DFT results

With r2SCAN+U, we obtain for Ca1 Fe1 La1 O6 Sb1 [#1] a density of 5.94 g/cm^3 and a decomposition energy ΔE_d (compound minus competing phases) of 21 meV atom⁻¹.

With r2SCAN+rVV10, we obtain for the (102) Ba3 I2 Si1 surface [#70] an E_surf of 0.4 J/m^2.

With r²SCAN, we obtain for AcB6 (actinium boride) [#221] an average volume per atom of 11 Å^3/atom.

Calculations on Zn4BeS5 (zinc beryllium sulfide) [#82] with r²SCAN yield a density of 3.89 g/cm^3, a decomposition energy ΔE_d (compound minus competing phases) of 9 meV atom⁻¹ and a cohesion energy of 3.47 eV per atom.

With r²SCAN, we obtain for a (112) slab of Sc3RuC4 (scandium ruthenium carbide) [#71] an E_vac − E_F of 3.5 eV.

With r²SCAN, we obtain for SrZn2 intermetallic [#191] a calculated band gap of 0.0 eV.

With r²SCAN, we obtain for Sm2Ru5Ga9 intermetallic [#139] a bulk modulus B of 149 GPa.

Calculations on Sr2PdGa intermetallic [#160] with r2SCAN+rVV10 yield a density of 4.38 g/cm^3, a decomposition energy ΔE_d (compound minus competing phases) of 24 meV atom⁻¹, a cohesion energy of 3.39 eV per atom and a total DOS at the Fermi energy of 0.88 per eV per atom.

Calculations on HfMnSb2 (hafnium manganese antimonide) [#164] with GGA-PBEsol yield a magnetic moment per atom of 0.8 μ_B/atom.

With r2SCAN+DMFT at 600 K with J = 0 eV and a fixed double counting, we obtain for HfNbC2 (hafnium niobium carbide) [#166] (j: 0.0, double counting: fixed, bands: r2scan, kelvin: 600) a magnetic-ion PDOS normalized to the total DOS at the poorer DMFT gap edge (0 when the gap is absent or determined by a wide band) of 0.00 %.

Experiment gives ErPdSb (F-43m) a band gap of 0.28 eV (polycrystal, Arrhenius slope of high-temperature resistivity). Calculations on half-Heusler ErPdSb with r2SCAN+rVV10 (remark: 4f levels left out) yield a calculated band gap of 0.3 eV.

Calculations on thallium gallium ditelluride [#140] with r2SCAN+rVV10 yield a density of 7.18 g/cm^3, a decomposition energy ΔE_d (compound minus competing phases) of -75 meV atom⁻¹ and a cohesion energy of 3.04 eV per atom.

With r²SCAN, we obtain for TiTa2C3 (titanium tantalum carbide) [#71] an elastic shear modulus of 230 GPa and a Young modulus of 556 GPa.

Calculations on a (10-1) slab of Ti4Ta2C5 (titanium tantalum carbide) [#12] with r²SCAN yield an E_surf of 2.1 J/m^2.

Calculations on CaZnF4 [I41/a] with HSE yield a calculated lowest direct bandgap of 7.76 eV.

Calculations on Cu2InGaTe4 (copper indium gallium telluride) [#82] with a photovoltaic cell's simulation (drift-diffusion, with HSE06's gap and AMSET on r2SCAN's bands) yield a PCE under the lamp of 7.56 %, a J–V curve fill factor under lamp irradiation of 59 %, a short-circuit current per unit incident power under lamp illumination of 438 mA/W and a V_oc under lamp light of 0.29 V.